When Ag₂SnTeI₂ (space group R3m) is calculated with DFT-r2SCAN, the calculated band gap is 1.10 eV.
We ran r2SCAN+rVV10 on Na₂Ti₂As₂H (space group I4/mmm) and found that its calculated band gap is 0.00 eV.
When BaBi₂ (space group Fd3̄m) is calculated with DFT-r2SCAN, the calculated band gap is 0.00 eV.
We ran DFT-PBEsol on K₄Au₆S₅ (space group P6̄2c) and found that its calculated band gap is 1.38 eV.
When half-Heusler LiMgN is calculated with DFT-HSE06, the calculated band gap is 3.52 eV. In the lab, LiMgN (alloy, Fm-3m) shows a band gap of 3.3 eV.
We ran DFT-HSE06 on K₄Sn₅ (space group I4mm) and found that its calculated band gap is 0.30 eV.
We ran DFT-HSE06 on Cs₂TiGe₃O₉ (space group R32) and found that its calculated band gap is 5.22 eV.
When WB₂O₆ (space group C2/c) is calculated with DFT-HSE06, the calculated band gap is 3.87 eV.